Simulation summary

Co5Au (space group No. 65) by PBEsol → enthalpy of formation 0.12 eV per atom
AuTlCl4 (space group No. 12), fixed AuTlBr4 cell by mTASK (remark: doubtful) → electron effective mass 1.75 m_0
Ag3Cu2NiSn2 (space group No. 160), under 4 GPa by r2SCAN → density of states within about 0.2 eV of the Fermi energy 0.306 states/eV per atom
MoRhCo (space group No. 11) by MACE-MPA-0 (machine-learned potential) → atomic volume 13.3 Å³/atom
cubic GeSe, under 2 GPa by r²SCAN+rVV10 → cell parameter a 5.538 Å, D_calc 5.928 g/cm^3, mean nearest-neighbour distance 2.769 Å, average of the 6 shortest interatomic distances from the Se site 2.769 Å; vs experimental value: GeSe (high-temperature cubic B1, Fm-3m) at ambient pressure: a = 5.73 Å; GeSe (orthorhombic, Pnma) at ambient pressure: density = 5.6 g/cm³ (298 K)
Fe (space group No. 225), [001], [110] shear strain component = +2.4% by PBEsol+SOC → net spin moment 0.41 Bohr magnetons per atom; vs experimental value: unstrained Fe (Im-3m): saturation moment per atom = 2.22 μB (from saturation magnetisation)
SbSeI (space group No. 62), +2.25% biaxial strain parallel to (001) by PET-MAD-S 1.6+D3(BJ) (machine-learned potential) → atomic volume 32.6 Å³/atom; vs experimental value: unstrained SbSeI (Pnma): volume = 31.15 Å³/atom (diffraction)
Ga2BPAs2 (space group Imm2), +2% biaxial strain in the (001) plane by GW (G0W0 from r²SCAN) → theoretical energy band gap 0.96 eV
In3Al2P3Sb2 (space group No. 44), uniaxial strain ε = +0.5% along [100] by HSE06 → theoretical smallest direct gap 1.134 eV
Ti2GaN (space group P63/mmc) by LDA → theoretical energy band gap 0.00 eV
NaBaAgHfS4 (space group No. 113) by MACE-MPA-0 (machine-learned potential) → atomic volume 26.5 Å³/atom
RuFeCu4 (space group No. 47) by PBEsol → atomic volume 11.8 Å³/atom